Simulation summary

| Formula | Space group | Case | lab value | Functional | Remark | Result |
|---|---|---|---|---|---|---|
| CsRb2Bi3Te2SSe3 | Cm | - | - | r2SCAN+D3(BJ)-ATM | doubtful: it includes the strain energy of another functional's geometry | ΔE$_{mix}$ vs. Cm Cs$_{3}$Bi$_{3}$Te$_{2}$SSe$_{3}$ and Cm Rb$_{3}$Bi$_{3}$Te$_{2}$SSe$_{3}$ 2.520 meV atom⁻¹ |
| As1 F1 S1 Se4 | P1, no. 1 | - | - | LDA | - | calculated E$_{g}$ 0.70 eV |
| Sr2AuAs | R-3m | - | - | vdW-DF3-opt1 | - | mean atomic volume 30.9 Å³/atom |
| fcc Ag | - | ε$_{biax}$ = -0.75% in the (110) plane | unstrained Ag (Fm-3m): volume 17.06 Å³/atom (diffraction) | r2SCAN+D4 | - | mean atomic volume 16.9 Å³/atom |
| Hg2 Mg3 O5 | C2/m, no. 12 | - | - | PBEsol | - | density of electronic states g(E) within roughly 0.2 eV on either side of the Fermi level 0.144 states/eV per atom; Voigt–Reuss–Hill shear modulus 25.42 GPa; VRH Young's modulus 71.73 GPa; ν (Hill average) 0.411; speed of sound (longitudinal, polycrystalline) 4.556 km s⁻¹; polycrystalline transverse sound velocity 1.774 km s⁻¹ |
| Bi1 F1 S3 Se2 | P1, no. 1 | - | - | HSE06+D3(BJ) | doubtful | electron effective mass m* 0.53 mₑ |
| Al2 As1 In2 N3 | Pm, no. 6 | - | - | LAK | - | density of electronic states g(E) within roughly 0.4 eV on either side of the Fermi level 0.076 states/eV per atom |
| Ag3 As11 | Cm, no. 8 | ε$_{biax}$ = -2% in the (001) plane | - | r2SCAN | - | min. optical phonon freq. at Γ (imag. as negative) 35.23 cm^-1 |
| Ge1 O4 Si1 | Cc, no. 9 | ε$_{biax}$ = -0.8% in the (001) plane | - | PBEsol | - | mean atomic volume 15.4 Å³/atom |
| Mo1 Rh6 Sn1 | P4/mmm, no. 123 | - | - | PET-OMAD-S (machine-learned potential) | - | formation enthalpy -0.31 eV per atom |
| Cu2 O1 | Fd$\bar{3}$m, no. 227 | - | Cu2 O1 (Pn-3m): volume 12.96 Å³/atom (diffraction) | rigid-ion Morse (force field) | - | mean atomic volume 26.1 Å³/atom |
| Ca2IrCuN2 | Pmmm | - | - | WC | - | density of electronic states g(E) within roughly 0.2 eV on either side of the Fermi level 0.311 states/eV per atom |